## InAgTe2 [R3m], (11-20)-plane biaxial strain: +1.6%
GGA-PBE results
volume per atom: 36 Å^3/atom
experiment: unstrained InAgTe2 (I-42d): volume = 33.02 Å³/atom (diffraction)

## PdNiGeSi [Pm]
MACE-MPA-0 (machine-learned potential) results
volume per atom: 14 Å^3/atom

## 4H-Si [P63/mmc], +2% biaxial strain in the (11-20) plane
GGA-PBEsol results
volume per atom: 21 Å^3/atom
experiment: unstrained Si (Fd-3m): volume = 20.02 Å³/atom (298 K, diffraction)

## WGe2 [I4/mmm]
GGA-PBEsol results
volume per atom: 15 Å^3/atom

## 1T-RhTe2
LDA results
volume per atom: 23 Å^3/atom
experiment: RhTe2 (Pa-3): volume = 22.27 Å³/atom (diffraction)

## ZnHg3Se2TeS [Pm]
Stillinger-Weber (force field) results
volume per atom: 27 Å^3/atom

## Si2GeSn [P3m1], (0001)-plane biaxial strain: +1.5%
r²SCAN results
volume per atom: 25 Å^3/atom

## Ge2CdZnO4 [Pm]
MACE-MPA-0 (machine-learned potential) results
volume per atom: 15 Å^3/atom